Computed values

With HSE06 hybrid DFT, we obtain for Au₂Rb₄HCl (P2/m) an E_f of -0.6 eV per atom.

Calculations on LuCsSTe (R3m) with r2SCAN meta-GGA yield a harmonic average of the effective mass of holes over crystal directions of 0.400 m_0.

With r2SCAN meta-GGA, we obtain for HfZn3 (Pm-3m) a density ρ of 9.732 g/cc, a mean nearest-neighbour distance of 2.827 Å, an a-axis length of 3.998 Å and an average Zn-site bond length (12 nearest neighbors) of 2.827 Å.

Calculations on Nb₂N (P6₃/mmc) (fixed Mo₂N cell) with DFT (PBEsol) yield a N(E) within ~0.2 eV of EF of 0.459 states/eV per atom, a directionally averaged bare plasma frequency of 4.802 eV, an intraband plasma energy for polarisation parallel to the basal plane of 5.391 eV, a ħω_p,c of 3.326 eV, a ρ0λ averaged over transport directions of 11.00 10⁻¹⁶ Ω m² and an in-plane ρλ product of 8.650 10⁻¹⁶ Ω m².

Calculations on SiGe (P4₃22) with HSE06 hybrid DFT yield a calculated band gap of 1.0 eV. Experimentally, Si0.5Ge0.5 (alloy, amorphous) has an optical gap of 1.45 eV (film, hydrogenated a-Si,Ge:H, about 50 at.% Ge, glow discharge, Tauc plot).

Calculations on In₂Mg₂ScBa (P3̄m1) with r2SCAN meta-GGA yield an average volume per atom of 29 Å³ per atom.

With PET-OMAD-S (machine-learned potential), we obtain for Ag₂PbSiS₃Se (P1) a bulk modulus of 37 GPa.

Calculations on Ga₂CdZr (P4/mmm) (under 1.5 GPa) with DFT (PBEsol) yield a frequency of the lowest Γ-point optical mode (negative values denote imaginary frequencies) of 115.4 1/cm.

Calculations on SnHgAg₂Se₄ (I4̄2m) with SG4 yield an average volume per atom of 27 Å³ per atom. Experimentally, SnHgAg2Se4 (Pmn21) has a volume of 27.13 Å³/atom (diffraction).

Calculations on ZnPt₂Ba₂ (Immm) with HSE03 yield a calculated band gap of 0.0 eV.

With DFT-LDA, we obtain for CaZnGa2Al (I-4m2) (+1.5% biaxial strain in the (001) plane) a N(E) within ~0.2 eV of EF of 0.235 states/eV per atom.

With DFT (PBEsol), we obtain for Sn₂RbCsO₃ (R3̄m) (under 4.5 GPa) a calculated Eg (direct) of 0.514 eV.